[r2SCAN] Mn7Ru [I4/mmm] (remark: not the ground state; doubtful): volume = 10.9 Å³ per atom
[MACE-MPA-0 (machine-learned potential)] RhSn2 [Cmce], biaxially strained by +2% in the (010) plane: volume = 21.2 Å³ per atom; vs experiment: unstrained RhSn2 (I4/mcm): volume = 19.37 Å³/atom (diffraction)
[SevenNet-0+D3(BJ) (machine-learned potential)] C22H12S2 [P21]: volume = 9.9 Å³ per atom; vs experiment: volume = 10.66 Å³/atom (293 K, diffraction)
[r2SCAN+SOC] Y7LuC3N [R3m], at 1.5 GPa: volume = 21.7 Å³ per atom
[HSE06+D3(BJ)] Ta2PdS6 [C2/m]: volume = 18.2 Å³ per atom; vs experiment: volume = 19.25 Å³/atom (diffraction)
[PET-MAD-S 1.6 (machine-learned potential)] TiIrRhGa [I-4m2]: volume = 14.3 Å³ per atom
[r2SCAN] SiTe2 [I4/mcm], under 3 GPa: volume = 25.2 Å³ per atom
[PBEsol] Ni6SiGe [I4/mmm]: volume = 10.7 Å³ per atom
[PET-OMat-S (machine-learned potential)] Mn6WFe [Amm2]: volume = 11.8 Å³ per atom
[HSE03] Cu2Ag7 [P-31m], at 3 GPa: volume = 16.1 Å³ per atom
[MS0] Rb3KCa2Pb2 [Pm], biaxially strained by +1.5% in the (100) plane: volume = 54.0 Å³ per atom
[PBEsol] MgCo2O3 [Cmmm]: volume = 9.6 Å³ per atom
[r2SCAN] Ru6PtNi2 [P-3m1], under 6 GPa: volume = 13.0 Å³ per atom
[SOGGA] Zr6AlSnC2 [Fm-3m]: volume = 18.1 Å³ per atom
[WC] Sr2Ca2Bi2Se [I4/mmm]: volume = 34.7 Å³ per atom
[PBEsol] PbZn2SnS4 [Pmmm]: volume = 20.4 Å³ per atom
[PBEsol] NaGaCl3Br [Cm], -3.6% uniaxial deformation along [010]: volume = 28.7 Å³ per atom
[r2SCAN] SrCu6F8 [R-3]: volume = 12.4 Å³ per atom
[PET-OMAD-S (machine-learned potential)] Cs2H2SSe [P1]: volume = 30.8 Å³ per atom
[r2SCAN] Zn2SnAs3 [Cm]: volume = 24.1 Å³ per atom
[rev-vdW-DF2] TlAgSe [P4/nmm]: volume = 25.3 Å³ per atom; vs experiment: TlAgSe (Pnma): volume = 25.11 Å³/atom (diffraction)
[r2SCAN] AlIn2Sb3 [Imm2], -1% uniaxial deformation along [100]: volume = 26.6 Å³ per atom
[r2SCAN] Y3Tl [Pm-3m], biaxially strained by +1.5% in the (111) plane: volume = 29.2 Å³ per atom
[PBEsol] Al5SeP4 [R-3m]: volume = 16.6 Å³ per atom
[r2SCAN] Mg3Pd2Zn [Cmmm]: volume = 16.1 Å³ per atom
[vdW-DF-C09] ZnNbF6 [Fm-3m], biaxially strained by -1% in the (001) plane: volume = 15.4 Å³ per atom
[PBEsol] TiWMn4 [F-43m]: volume = 12.1 Å³ per atom
[PBEsol] AgAlSTe [Cc], P1 order with 67% unlike pairs: volume = 24.9 Å³ per atom
[SOGGA] Al [P6/mmm]: volume = 18.2 Å³ per atom; vs experiment: Al (Fm-3m): volume = 16.60 Å³/atom (diffraction)
[EAM (force field)] Ni3Cu7 [C2/m], biaxially strained by +2% in the (010) plane: volume = 11.9 Å³ per atom
[PBEsol] CoAg6Al [P4/mmm], biaxially strained by +2.25% in the (001) plane: volume = 15.8 Å³ per atom
[r2SCAN] Ni3PdPt4Pb4 [I4mm], biaxially strained by +3% in the (100) plane: volume = 18.0 Å³ per atom